Computed values

crystal  space group  system  theory  remark  formation energy from the elements [eV atom⁻¹]  observed
In2AsP  Imma  -  PET-OMAD-S (machine-learned potential)  -  -0.03  -
Sc6TeS4  C2/m  -  DFT (PBEsol)  -  -1.66  -
SnPb2SiP4  I-4  -  PET-OMat-S (machine-learned potential)  -  0.05  -
AlCu2BS4  Aem2  -  revTPSS  doubtful: it includes the strain energy of another functional's geometry  -0.46  -
AgPd2Ca2  C2/c  -  DFT (PBEsol)  -  -0.56  -
Hg7S2Te5  R3m  -  PBEsol+D3(BJ)  doubtful: it includes the strain energy of another functional's geometry  -0.06  -
ZnCoRhTa  I-4m2  -  SevenNet-0 (machine-learned potential)  -  -0.37  -
Mn3WTi2  P4/mmm  -  DFT (PBEsol)  -  -0.27  -
Ti2ZnMg3Si2O12  P1  -  DFT (PBEsol)  -  -2.79  -
InNaCs2ClF5  I4mm  -  DFT (PBEsol)  -  -2.55  -
AlGaNSb  Cm  Cm order with 58% unlike pairs  DFT (PBEsol)  -  -0.25  -
GdCoAl4  Cmcm  -  PET-OMat-S (machine-learned potential)  -  -0.51  -
Ti3TaCN  Amm2  -  HSE06 hybrid DFT  doubtful: it includes the strain energy of another functional's geometry  -1.07  -
AsSe2  R-3m  -  rVV10  -  0.03  -
Hf2Nb2C3  R3m  -  DFT (PBEsol)  -  -0.76  -
Al5Co6Ti  Cmmm  -  HSE06 hybrid DFT  -  -0.43  -
VMg2PN4  Fmm2  -  MACE-MPA-0 (machine-learned potential)  -  -0.80  -
CuMnY2Si4  Amm2  -  MS-B86bl  doubtful: it includes the strain energy of another functional's geometry  -0.51  -
ZnV8  I4/mmm  -  PET-OMat-S (machine-learned potential)  -  0.01  -
Hg2NCl  P63/mmc  -  HSE06 hybrid DFT  -  0.10  -
SnLa3O2  I4/mmm  -  MACE-MPA-0 (machine-learned potential)  -  -2.28  -
GaIn5P3Sb3  P3m1  -  r2SCAN meta-GGA  -  -0.26  -
tetragonal YOCl  -  -  DFT (PBEsol)  -  -3.20  formation enthalpy -1005 kJ/mol (powder, 298 K, solution calorimetry in 4 N HCl)
TiCaBr6  R-3  -  r2SCAN meta-GGA  -  -1.79  -